DFT results

Task: estimate the AM05+U result for a vanadium atom occupying a Ca lattice site in monoclinic CaGe2O5 (1 in 4).
Answer: net spin moment of the cell 3 μB and largest spin moment on one atom 2.751 μB

Task: estimate the BLYP result for a (110)-oriented surface of Pd8Si2P in C2/m, #12 (3.9 Å film).
Answer: density of states within about 0.2 eV of the Fermi level 0.520 states/eV per atom

Q: What does optPBE-vdW give for intermetallic HfRh2Al5 in I4/mmm, #139?
A: The density of states within about 0.2 eV of the Fermi level is 0.451 states/eV per atom.

Task: estimate the r2SCAN result for the (001) surface of NaFeGe2O6 in C2/c (7.9 Å film) (remark: not the ground state).
Answer: electron affinity 6.42 eV

Task: estimate the r2SCAN+rVV10 result for a neutral Mn self-interstitial in MnI4 (manganese iodide) in P-1, #2 (30-atom cell, Mn-rich) (remark: doubtful: it includes the strain energy of another functional's geometry).
Answer: formation energy -2.93 eV

Task: estimate the HSE06 result for a Nb atom occupying a Sn lattice site in LiNbO3-type ZnSnO3 (25% Nb) (remark: doubtful: the moment doesn't fit the electron count, so bands are partly filled on this k-mesh).
Answer: computed widest gap near the Fermi level 3.546 eV, computed gap between filled and empty levels 0.000 eV, net spin moment of the cell 0.778 μB and largest spin moment on one atom 0.578 μB
In experiments on undoped ZnSnO3 (R3c), the band gap is 3.4 eV.

Task: estimate the PBEsol+DMFT result for a (110)-oriented surface of intermetallic CrAu8 in I4/mmm, #139 (12.2 Å film).
Answer: largest lasting moment of a d shell in the paramagnet 4.489 μB and largest instantaneous moment of a d shell 4.549 μB

Q: What does r2SCAN give for a neutral Mg vacancy (site 1 of 2) in Mg2RuFeO6 in R3 (40-atom cell) (remark: doubtful: the moment doesn't fit the electron count, so bands are partly filled on this k-mesh)?
A: The net spin moment of the cell is 15.54 μB and the largest spin moment on one atom is 3.818 μB.

Task: estimate the r2SCAN+D3(BJ)-ATM result for beta-Lu2Si2O7.
Answer: computed widest gap near the Fermi level 5.328 eV and computed gap between filled and empty levels 5.328 eV
In experiments on it, the optical gap is 7.15 eV (10 K, exciton peak in synchrotron VUV luminescence excitation).

Q: What does MGGAC give for a (010)-oriented surface of Ag2SbS3 in Imm2, #44 (11.8 Å film) (remark: doubtful)?
A: The work function is 5.58 eV.

Q: What does PBEsol give for a (10-11)-oriented surface of AlB2-type TiB2 in P6/mmm, #191 (10.1 Å film)?
A: The density of states within about 0.2 eV of the Fermi level is 0.311 states/eV per atom.

Task: estimate the PBEsol result for half-Heusler MgCuSb in F-43m.
Answer: density of states within about 0.2 eV of the Fermi level 0.146 states/eV per atom and mean Fermi velocity 6.965 10⁵ m/s

Task: estimate the mBEEF result for a neutral Ta vacancy in intermetallic Ta2Fe3Sn in P63/mmc, #194 (36-atom cell).
Answer: density of states within about 0.4 eV of the Fermi level 0.813 states/eV per atom, spin polarisation near the Fermi level 22.23 %, net spin moment of the cell 33.49 μB and largest spin moment on one atom 2.216 μB

Task: estimate the HSE06 result for a neutral Sb vacancy in LaYAsSb in R3m, #160 (28-atom cell).
Answer: density of states within about 0.4 eV of the Fermi level 0.254 states/eV per atom

Q: What does r2SCAN+D3(BJ)-ATM give for the (110) surface of Al2NP in Pmc21 (9.0 Å film)?
A: The computed smallest direct gap is 2.323 eV.

Q: What does PBEsol give for a (111)-oriented surface of Sc2CrH6 (scandium chromium hydride) in Fm-3m, #225 (7.5 Å film)?
A: The electron affinity is 2.25 eV.

Q: What does r2SCAN+rVV10 give for a Br atom occupying a S lattice site (site 3 of 3) in ordered MgPbS1.5Se0.5 in Pm, #6 (1 in 12)?
A: The substitution energy is 0.92 eV.

Q: What does PBEsol give for a La atom occupying an Y lattice site (next to 3 N) in Y8CN3 in R-3m, #166 (1 in 32)?
A: The substitution energy is 0.55 eV.

Q: What does PET-OMat-S (machine-learned potential) give for a neutral Cr-on-Pt antisite defect (next to 4 Hf and 8 Pt) in intermetallic HfCrPt6 in P4/mmm, #123 (32-atom cell, from the pure elements)?
A: The formation energy is 1.21 eV.

Q: What does PBEsol give for a (010)-oriented surface of intermetallic SrZn2Al5 in Immm, #71 (14.6 Å film)?
A: The density of states within about 0.2 eV of the Fermi level is 0.358 states/eV per atom.

Q: What does r2SCAN+rVV10 give for a (001)-oriented surface of intermetallic CoGa2 in Cmcm, #63 (17.2 Å film)?
A: The density of states within about 0.2 eV of the Fermi level is 0.449 states/eV per atom.

Q: What does r2SCAN give for SrSiV2O8 in P-3, #147?
A: The computed band gap is 3.30 eV.

Q: What does r2SCAN give for Zn2AlIn2MnS8 in C2/m, #12?
A: The formation energy is -0.92 eV/atom.

Task: estimate the LDA result for a neutral Zn vacancy (8-fold site) in intermetallic CaCu2Zn9 in P6/mmm, #191 (36-atom cell).
Answer: density of states within about 0.4 eV of the Fermi level 0.283 states/eV per atom